Q: What does r2SCAN+U+rVV10 give for AsCl₆NiRb (P312)?
A: The ΔH_f is -1.2 eV atom⁻¹.

Task: estimate the r²SCAN result for Ac6MoO12 (R-3).
Answer: electron effective mass 8.90 m0

Q: What does r²SCAN give for Sc5Zr5Sb6 (Amm2)?
A: The V/N is 23 Å³ per atom.

Q: What does GW (G0W0 from r2SCAN) give for S₂Sb₂Se (R3̄m)?
A: The theoretical lowest direct bandgap is 0.81 eV, the QP renormalization factor Z_VBM is 0.75, the quasiparticle residue at the bottom of the conduction band is 0.78, the theoretical E_g (with SOC) is 0.70 eV and the theoretical direct gap E_g,dir with spin-orbit coupling included is 0.70 eV.
When S2Sb2Se (alloy, Pnma) is measured, the band gap is 1.42 eV (film, optical transmission).